Calculated properties

* trigonal Se [P3221], -1% uniaxial strain along [0001]: HSE06@PBE theoretical bandgap energy 1.10 eV [expt.: unstrained Se (P3121): band gap = 1.8 eV (298 K)]
* CrCoCl4 [Cmmm], at 2 GPa: GGA-PBEsol magnetic moment 0.17 μB per atom
* hexagonal ReS2Se2W [P-6m2]: r2SCAN+rVV10 magnetic moment 0.12 μB per atom
* tetragonal CoO6Sr2W: rSCAN (remark: doubtful) near-Fermi-level density of states (DOS, window half-width ≈ 0.2 eV) 0.126 states/eV per atom, spin polarisation in the vicinity of the Fermi level -99.99 %
* B2 HfRu: revPBE (remark: without LO-TO splitting) highest optical phonon frequency at Γ 160 cm⁻¹
* C36 Co2Nb [P63/mmc]: r²SCAN theoretical bandgap energy 0.00 eV [expt.: Co2Nb (MgCu2 type, Fd-3m): band gap = 0 eV (a metal, no gap)]
* rhombohedral ordered In0.5Al0.5N [R3m]: GGA-PBE elastic-constant Debye temperature TD 525.1 K
* rhombohedral AgGaO2 [R3m]: LDA mean Fermi speed 1.314 10⁵ m/s
* orthorhombic AsCuPtS2 [Cmc21], +2.4% uniaxial strain parallel to [010]: PET-MAD-S 1.6 (machine-learned potential) cell volume per atom 17.8 Å^3/atom [expt.: unstrained AsCuPtS2 (Cmc21): volume = 17.45 Å³/atom (diffraction)]
* CdMn2ZnTe4 [R3m]: GGA-PBE (remark: doubtful: the gap is so narrow that the bands may be inverted) electron effective mass 0.80 m0
* Si5Ge4Sn [R3m], +1.6% biaxial strain in the (0001) plane, other dimensions held: GFN1-xTB (tight binding) elastic strain energy 5.845 meV atom⁻¹, average in-plane stress (tensile positive) 2.374 GPa
* orthorhombic N2O3Zr3 [Cmcm], +0.5% uniaxial strain parallel to [001]: PBE0@PBE theoretical bandgap energy 5.05 eV